At the r2SCAN meta-GGA level, LaFeO3 (Pm-3m) shows a mean density of states in a window of roughly ±0.2 eV centred on EF of 0.328 states/eV per atom, a spin polarization near the Fermi level of -41.79 % and a maximum site-projected spin moment of 3.349 μ_B. As measured, LaFeO3 (orthorhombic perovskite, Pnma) has an ordered moment of 3.9 μB (for Fe). At the WC level, AuBi3 (P4/mmm) (pressurized to 4 GPa) shows a mean density of states in a window of roughly ±0.2 eV centred on EF of 0.444 states/eV per atom and a mean Fermi speed of 11.40 10⁵ m/s. At the AM05 level, CoNi4Cu5 (P-6m2) (ε_biax = -3% in the (0001) plane) shows a mean density of states in a window of roughly ±0.2 eV centred on EF of 0.898 states/eV per atom, a spin polarization near the Fermi level of -23.40 % and a maximum site-projected spin moment of 1.457 μ_B. According to LAK, TaSSe (R3m) has a mean density of states in a window of roughly ±0.2 eV centred on EF of 0.737 states/eV per atom and a mean Fermi speed of 2.716 10⁵ m/s.